DFT results

formula & symmetry & case & functional & result & experimental value \\
\hline
TaWO$_{4}$ & Cmmm, No. 65 & - & DFT-PBEsol & D$_{calc}$ 10.50 g/cm3; mean NN distance 1.989 Å; a-axis lattice constant 6.999 Å; lattice constant b 7.044 Å; c 2.750 Å; mean distance between the tungsten site and the 6 closest atoms 2.018 Å & - \\
CrB-type CaSi & Cmcm & - & DFT (r2SCAN) & D$_{calc}$ 2.381 g/cm3; mean NN distance 2.765 Å; a-axis lattice constant 4.546 Å; lattice constant b 10.72 Å; c 3.903 Å; mean distance between the silicon site and the 9 closest atoms 2.970 Å & density 2.39 g/cm³ (orthorhombic, 298 K), a = 4.59, b = 10.795, c = 3.91 Å (diffraction, on the paper's own axes) \\
Ta$_{3}$V$_{3}$N$_{4}$ & P4mm, No. 99 & - & DFT-PBEsol & D$_{calc}$ 11.64 g/cm3; mean NN distance 2.075 Å; a-axis lattice constant 3.000 Å; c 11.91 Å; average first-shell bond length around the V site 2.096 Å & - \\
Sn$_{2}$C$_{3}$Si$_{3}$ & Pm, No. 6 & - & DFT (r2SCAN) & D$_{calc}$ 4.367 g/cm3; mean NN distance 1.933 Å; a-axis lattice constant 6.739 Å; lattice constant b 2.700 Å; c 7.510 Å; conventional-cell β 95.46 degrees & - \\
CuBiPCl & P3m1 & - & PBE+D3(BJ) & D$_{calc}$ 6.672 g/cm3; mean NN distance 2.587 Å; a-axis lattice constant 3.813 Å; c 6.700 Å; mean distance between the bismuth site and the 4 closest atoms 2.757 Å & - \\
TiPTe$_{3}$ & R$\bar{3}$, No. 148 & - & PBE+D3(BJ) & D$_{calc}$ 5.900 g/cm3; mean NN distance 2.520 Å; a-axis lattice constant 6.800 Å; c 19.47 Å; average first-shell bond length around the Te site 2.536 Å & - \\
α-PbO2-type tin dioxide & Pbcn, No. 60 & - & DFT-PBEsol & D$_{calc}$ 6.970 g/cm3; mean NN distance 2.043 Å; a-axis lattice constant 4.748 Å; lattice constant b 5.757 Å; c 5.254 Å; mean distance between the tin site and the 6 closest atoms 2.077 Å & a = 4.714, b = 5.727, c = 5.214 Å (powder, X-ray diffraction, on the paper's own axes); SnO2 (tetragonal, hexagonal or orthorhombic): density 6.95 g/cm³ \\
IrAl$_{3}$ & C2/m, No. 12 & - & DFT-PBEsol & D$_{calc}$ 7.827 g/cm3; mean NN distance 2.606 Å; a-axis lattice constant 8.820 Å; lattice constant b 2.904 Å; c 4.576 Å; conventional-cell β 98.48 degrees & - \\
P-gold(I) bromide & - & - & PBE+D3(BJ) & D$_{calc}$ 8.341 g/cm3; a-axis lattice constant 4.209 Å & a = 4.296, c = 12.146 Å (diffraction); AuBr (phase not stated): density 7.9 g/cm³ \\
NaAg$_{2}$SbTe$_{4}$ & I$\bar{4}$2m, No. 121 & - & DFT-PBEsol & D$_{calc}$ 5.270 g/cm3; mean NN distance 2.790 Å; a-axis lattice constant 6.836 Å; c 11.74 Å; mean distance between the sodium site and the 4 closest atoms 3.095 Å & - \\
body-centered cubic molybdenum & - & - & DFT-PBE & D$_{calc}$ 10.07 g/cm3; mean NN distance 2.739 Å; a-axis lattice constant 3.163 Å; mean distance between the molybdenum site and the 8 closest atoms 2.739 Å & density 10.28 g/cm³, a = 3.15 Å (bcc, 298 K) \\
YIn$_{2}$AlN$_{4}$ & P2/m, No. 10 & - & DFT (LDA) & D$_{calc}$ 7.059 g/cm3; mean NN distance 2.191 Å; a-axis lattice constant 5.520 Å; lattice constant b 3.261 Å; c 5.564 Å; conventional-cell β 109.4 degrees & - \\
AlGaNAs & P3m1, No. 156 & - & DFT-PBEsol & D$_{calc}$ 4.738 g/cm3; mean NN distance 2.072 Å; a-axis lattice constant 3.540 Å; c 11.99 Å; average first-shell bond length around the Al site 2.039 Å & - \\
PdBi$_{2}$ & P31m, No. 157 & - & DFT-PBEsol & D$_{calc}$ 11.59 g/cm3; mean NN distance 2.779 Å; a-axis lattice constant 6.536 Å; c 6.094 Å; mean distance between the palladium site and the 8 closest atoms 2.835 Å & PdBi2 (α, C2/m): density 11.65 g/cm³ (X-ray density) \\
SnSrTi$_{2}$O$_{6}$ & P4/mmm, No. 123 & - & DFT-PBE & D$_{calc}$ 5.384 g/cm3; mean NN distance 2.133 Å; a-axis lattice constant 3.944 Å; c 7.893 Å; mean distance between the tin site and the 12 closest atoms 2.801 Å & - \\
cubic perovskite barium zirconate & - & (001) biaxial strain, ε = +1.5% & DFT (LDA) & D$_{calc}$ 6.233 g/cm3; mean NN distance 2.262 Å; d$_{min}$(Zr–first shell) 2.065 Å; distance from Zr to its farthest first-shell neighbor 2.112 Å; out-of-plane strain normal to (001) -0.722 % & unstrained BaZrO3 (cubic perovskite, Pm-3m): density 6.24 g/cm³ \\
Cu$_{3}$Co$_{3}$Ni$_{4}$ & P4mm, No. 99 & - & DFT-PBE & D$_{calc}$ 8.944 g/cm3; mean NN distance 2.479 Å; a-axis lattice constant 2.511 Å; c 17.73 Å; mean distance between the copper site and the 12 closest atoms 2.532 Å & - \\
SnVS$_{2}$Se$_{2}$ & P$\bar{6}$m2, No. 187 & - & PBE+D3(BJ) & D$_{calc}$ 5.469 g/cm3; mean NN distance 2.560 Å; a-axis lattice constant 3.456 Å; c 11.50 Å; mean distance between the tin site and the 6 closest atoms 2.701 Å & - \\
TlGaSSe & P3m1 & - & PBE+D3(BJ) & D$_{calc}$ 6.141 g/cm3; mean NN distance 2.544 Å; a-axis lattice constant 3.866 Å; c 16.09 Å; average first-shell bond length around the Tl site 2.658 Å & - \\
Ga$_{7}$BAs$_{8}$ & Pm, No. 6 & - & DFT (r2SCAN) & D$_{calc}$ 5.320 g/cm3; mean NN distance 2.333 Å; a-axis lattice constant 6.454 Å; lattice constant b 7.838 Å; c 6.775 Å; conventional-cell β 90.02 degrees & - \\
In$_{5}$Sn & R32, No. 155 & - & DFT-PBEsol & D$_{calc}$ 7.420 g/cm3; mean NN distance 3.300 Å; a-axis lattice constant 5.749 Å; c 16.25 Å; mean distance between the indium site and the 12 closest atoms 3.318 Å & - \\
W$_{3}$TiSi$_{5}$ & Cm, No. 8 & - & DFT (r2SCAN) & D$_{calc}$ 9.602 g/cm3; mean NN distance 2.540 Å; a-axis lattice constant 8.769 Å; lattice constant b 3.280 Å; c 9.269 Å; conventional-cell β 106.3 degrees & - \\
MnFe2PdB2 & Cmm2 & - & DFT-PBEsol & D$_{calc}$ 8.591 g/cm3; mean NN distance 2.160 Å; a-axis lattice constant 4.311 Å; lattice constant b 7.350 Å; c 7.189 Å; mean distance between the palladium site and the 15 closest atoms 2.584 Å & - \\
strontium aluminum tantalate (Sr$_{2}$AlTaO$_{6}$) & P4/mmm, No. 123 & - & DFT-PBEsol & D$_{calc}$ 6.627 g/cm3; mean NN distance 2.079 Å; a-axis lattice constant 3.924 Å; c 7.795 Å; mean distance between the strontium site and the 12 closest atoms 2.777 Å & - \\
Mg$_{2}$TlAlBr$_{8}$ & Cmmm, No. 65 & - & DFT-PBEsol & D$_{calc}$ 4.402 g/cm3; mean NN distance 2.625 Å; a-axis lattice constant 8.836 Å; lattice constant b 9.310 Å; c 8.430 Å; average first-shell bond length around the Br site 2.801 Å & - \\
pyrochlore La2Hf2O7 & Fd-3m & - & DFT-PBEsol & D$_{calc}$ 8.071 g/cm3; mean NN distance 2.148 Å; a-axis lattice constant 10.71 Å; mean distance between the hafnium site and the 6 closest atoms 2.084 Å & density 7.84 g/cm³ (pyrochlore), a = 10.792 Å (polycrystal, 295 K, synchrotron X-ray diffraction) \\
Cs$_{2}$RbPb$_{3}$I$_{9}$ & P$\bar{3}$m1, No. 164 & - & DFT-PBE & D$_{calc}$ 4.488 g/cm3; mean NN distance 3.452 Å; a-axis lattice constant 9.037 Å; c 11.06 Å; mean distance between the lead site and the 6 closest atoms 3.195 Å & - \\
wurtzite GaN & P63mc & - & DFT-PBE & D$_{calc}$ 5.897 g/cm3; mean NN distance 1.969 Å; a-axis lattice constant 3.221 Å; c 5.247 Å; mean distance between the gallium site and the 4 closest atoms 1.971 Å & density 6.095 g/cm³ (wurtzite, 300 K), a = 3.18, c = 5.17 Å (hexagonal, 300 K) \\
Mg$_{2}$SiGeO$_{6}$ & R3, No. 146 & - & DFT-PBE & D$_{calc}$ 4.254 g/cm3; mean NN distance 1.867 Å; a-axis lattice constant 4.904 Å; c 13.79 Å; mean distance between the silicon site and the 6 closest atoms 1.824 Å & - \\
BaSrHfZrO$_{6}$ & P4$_{2}$/mmc, No. 131 & - & DFT-PBEsol & D$_{calc}$ 6.892 g/cm3; mean NN distance 2.236 Å; a-axis lattice constant 5.861 Å; c 8.284 Å & - \\
SrPbPI & Pmm2 & - & PBE+D3(BJ) & D$_{calc}$ 4.349 g/cm3; mean NN distance 2.880 Å; a-axis lattice constant 4.248 Å; lattice constant b 4.825 Å; c 8.431 Å; mean distance between the phosphorus site and the 4 closest atoms 2.814 Å & - \\
HS & P6$_{3}$mc, No. 186 & - & r2SCAN+rVV10 & D$_{calc}$ 2.078 g/cm3; mean NN distance 1.347 Å; a-axis lattice constant 2.982 Å; c 6.860 Å; closest interatomic contact involving hydrogen 1.347 Å & - \\